demicheleite-(Br) (bismuth sulfobromide) (space group Pnma), +1.5% uniaxial strain along [010] by PBE+D3(BJ) → hole effective mass (harmonic mean over directions) 0.742 m_e, E(ε) − E(0) 0.835 meV per atom, axial stress under uniaxial loading (tensile positive) 0.669 GPa
BaPd2Sb2 (space group P4/mmm), +1% biaxial strain in the (001) plane by PBEsol (remark: without LO-TO splitting) → highest Γ-point phonon frequency 183 cm^-1
WMoS4 (space group Pm), +0.75% biaxial strain in the (001) plane by HSE06@PBE → calculated energy band gap 1.29 eV [expt.: unstrained WMoS4 (alloy, P63/mmc): band gap 1.4 eV (photoluminescence at ambient conditions)]
zirconium nitride (space group P63/mmc) by PBEsol (remark: doubtful) → ⟨vF⟩ 4.719 10⁵ m/s
InB2Sb3 (space group P3m1) by PBE → density ρ 5.926 g/cm3, average distance from each atom to its closest neighbor 2.401 angstrom, cell parameter a 3.620 angstrom, unit-cell parameter c 12.38 angstrom, B-site bond length averaged over the 4 nearest neighbours 2.255 angstrom
Ba3HfSn2O9 (space group P4/mmm), +1% uniaxial strain along [110] by PBEsol → conduction-band effective mass 0.25 m_e
cubic cadmium fluoride by PBE → bulk modulus 94 GPa [expt.: bulk modulus 105.4 GPa (adiabatic)]
Mg8S7Se (space group P3m1) by r2SCAN → conduction-band effective mass 0.27 m_e
Nb6BiSb (space group Pm-3) by PET-OMAD-S (machine-learned potential) → bulk modulus 163 GPa
TiSi2O6 (space group C2), +0.5% biaxial strain in the (100) plane by PBEsol → static relative permittivity 5.5
VHfCN (space group R3m) by TPSS → N(E) within ~0.2 eV of EF 0.435 states/eV per atom, ⟨vF⟩ 4.131 10⁵ m/s
Ge2Y2Te5 (space group P-3m1) by LDA → conduction-band effective mass 0.17 m_e
Pb3SiS8 (space group R-3m), +1.6% biaxial strain in the (0001) plane by PBEsol (remark: doubtful: it includes the strain energy of another functional's geometry) → E(ε) − E(0) -1.949 meV per atom
T2-MgAl2C2 by LDA → conduction-band effective mass 0.37 m_e
SnGe3 (space group P-4m2), -1% uniaxial strain along [110] by PBEsol → calculated energy band gap 0.00 eV
AuCrS2 (space group P-3m1) by PBE → density ρ 7.498 g/cm3, average distance from each atom to its closest neighbor 2.520 angstrom, cell parameter a 3.610 angstrom, S-site bond length averaged over the 6 nearest neighbours 2.598 angstrom
α-quartz GeO2 (space group P3221) by HSE06@PBE → calculated minimum direct band gap 5.119 eV [expt.: band gap 6.6 eV (hexagonal, quartz type)]
MgZnTe2 (space group P3m1), +2% biaxial strain in the (0001) plane, other dimensions held by PET-OMat-S (machine-learned potential) → E(ε) − E(0) 6.541 meV per atom, half-trace of the in-plane stress tensor (compression negative) 1.583 GPa
MgSiV2O8 (space group Amm2) by PBE → volume per atom 11.5 Å³/atom
WMoS2Se2 (space group P3m1) by HSE06@PBE → calculated minimum direct band gap 2.112 eV [expt.: WMoS2Se2 (alloy, P63/mmc): optical gap 1.74 eV (nanostructure, UV-Vis absorbance)]
C15 ZrMo2 (space group Fd-3m), +1.6% uniaxial strain along [110], other dimensions held by r2SCAN → N(E) within ~0.2 eV of EF 0.520 states/eV per atom, E(ε) − E(0) 3.884 meV per atom, axial stress under uniaxial loading (tensile positive) 4.366 GPa
magnesium germanium nitride (space group P3m1), -2.25% biaxial strain in the (0001) plane, other dimensions held by PBE+D3(BJ) → lowest zone-center optical phonon frequency (negative if imaginary) 147.5 cm^-1
In2PI (space group P-6m2) by HSE06 → calculated energy band gap 1.26 eV
MnFeP2 (space group Cm) by PBEsol → magnetization M 0.12 μ_B/atom
K6SbPTe8 (space group Amm2) by HSE06 → calculated minimum direct band gap 1.051 eV
Al3InP4 (space group P-43m), +1% uniaxial strain along [001], other dimensions held by PBE+D3(BJ) → E(ε) − E(0) 0.804 meV per atom, axial stress under uniaxial loading (tensile positive) 1.167 GPa
rhombohedral barium titanate (space group R3m) by MACE-MPA-0 (machine-learned potential) → total-energy difference E − E_Amm2 -0.92 meV per atom
LuYZrTa (space group Pmm2), at 2 GPa by PBEsol → N(E) within ~0.2 eV of EF 0.941 states/eV per atom, ⟨vF⟩ 2.641 10⁵ m/s
tungsten trioxide (space group P-421m), -0.75% biaxial strain in the (001) plane by PBE → strain component in the direction normal to (001) 1.090 %
Li2Ni3NbO8 (space group P63mc), -1.5% biaxial strain in the (0001) plane by SevenNet-l3i5 (machine-learned potential) → E(ε) − E(0) 2.686 meV per atom, half-trace of the in-plane stress tensor (compression negative) -2.802 GPa
alpha-silicon nitride, -1.5% biaxial strain in the (10-10) plane by PBEsol → E(ε) − E(0) 6.928 meV per atom, half-trace of the in-plane stress tensor (compression negative) -7.114 GPa
LaLu3O6 (space group P3m1) by r2SCAN (remark: doubtful) → hole effective mass (harmonic mean over directions) 1.421 m_e